{"compound": "cubic Fe₃Ge", "space_group": "#221", "method": "PBE", "ρ [g/cm3]": 8.29, "E_hull (compound itself excluded from the hull) [meV/atom]": 5, "cohesive energy of the solid [eV atom⁻¹]": 4.71, "total DOS at the Fermi energy [per eV per atom]": 0.71}
{"compound": "monoclinic BrCl₃Pb", "space_group": "#14", "method": "r2SCAN, of the electrons alone, at long wavelengths", "birefringence": 0.588, "index of refraction": 2.124}
{"compound": "tetragonal Na₄Se₄Sn", "space_group": "#114", "method": "HSE06", "theoretical minimum direct band gap [eV]": 2.48}
{"compound": "hexagonal Hg₂Na", "space_group": "#191", "method": "PBEsol", "formation energy per atom [eV atom⁻¹]": -0.27, "expt.": "formation enthalpy = -75 kJ/mol (at room temperature)"}
{"compound": "Ba2Au5Al5", "space_group": "Amm2", "method": "r2SCAN", "ρ [g/cm3]": 9.00, "E_hull (compound itself excluded from the hull) [meV/atom]": -16, "cohesive energy of the solid [eV atom⁻¹]": 3.95, "total DOS at the Fermi energy [per eV per atom]": 0.31}
{"compound": "orthorhombic copper(I) orthovanadate", "space_group": "#31", "method": "r2SCAN, of the electrons alone, at long wavelengths", "index of refraction": 3.107, "birefringence": 0.708}
{"compound": "β-magnesium molybdate", "space_group": "#12", "method": "HSE06", "theoretical minimum direct band gap [eV]": 5.21, "expt.": "band gap = 4.97 eV (single crystal, optical absorption edge)"}
{"compound": "orthorhombic S₃TaTl", "space_group": "#62", "method": "r2SCAN+rVV10", "mean effective mass m* of the heavier charge carrier [m_e]": 1.13}
{"compound": "tetragonal tantalum disilicide", "space_group": "#139", "method": "PBE", "ρ [g/cm3]": 8.89, "E_hull (compound itself excluded from the hull) [meV/atom]": 72, "cohesive energy of the solid [eV atom⁻¹]": 6.16, "total DOS at the Fermi energy [per eV per atom]": 0.28, "expt.": "TaSi2 (P6222): density = 9.14 g/cm³ (given as specific gravity)"}
{"compound": "orthorhombic B₅BeLuY₂", "space_group": "#38", "method": "r2SCAN, from the optical spectrum", "plasma frequency of the Drude term [eV]": 4.41}
{"compound": "1T-CCl₂Sc₂", "method": "r2SCAN+D4", "average electron effective mass [m_e]": 0.63}
{"compound": "orthorhombic Cs₃KTe₂", "space_group": "#63", "method": "r2SCAN", "highest Γ-point phonon frequency without LO–TO splitting [cm-1]": 163}
{"compound": "orthorhombic B₃H₄N₃Si", "space_group": "#31", "method": "HSE06", "theoretical energy gap [eV]": 5.72}
{"compound": "ZrSnS3", "space_group": "Pnma", "method": "r2SCAN+rVV10", "mean atomic volume [Å³ per atom]": 24.0, "expt.": "volume = 23.63 Å³/atom (295 K, diffraction)"}
{"compound": "β-AlB₄Lu", "method": "r2SCAN+rVV10", "net magnetization [μ_B/atom]": 0.00}
{"compound": "CaIrIn4", "space_group": "Pmma", "method": "r2SCAN", "room-temperature resistivity [micro-ohm cm]": 20.4}
{"compound": "trigonal Cu₂GaHo₂Si", "space_group": "#156", "method": "r2SCAN", "ρ [g/cm3]": 8.32, "E_hull (compound itself excluded from the hull) [meV/atom]": 26, "total DOS at the Fermi energy [per eV per atom]": 0.43}
{"compound": "rhombohedral C₂SmTa", "space_group": "#166", "method": "PBEsol, at 300 K with vibrations", "atomic volume at 300 K with phonon contributions (PBEsol) [Å³ per atom]": 13.54}
{"compound": "CdZn(CO3)2", "space_group": "P-3", "method": "r2SCAN", "net magnetization [μ_B/atom]": 0.00}
{"compound": "monoclinic Cs₃Cu₄Se₄", "space_group": "#6", "method": "r2SCAN+rVV10", "net magnetization [μ_B/atom]": 0.00}
{"compound": "tetragonal Ga₂Se₅", "space_group": "#87", "method": "r2SCAN+D4", "formation energy per atom [eV atom⁻¹]": -0.46}
{"compound": "rhombohedral BaCl₃Li", "space_group": "#167", "method": "r2SCAN", "mean atomic volume [Å³ per atom]": 23.8}
{"compound": "K5AuO2I2", "space_group": "Pbam", "method": "r2SCAN+rVV10", "formation energy per atom [eV atom⁻¹]": -1.42}
{"compound": "rhombohedral Al₃NbO₆", "space_group": "#160", "method": "HSE06", "theoretical energy gap [eV]": 2.46}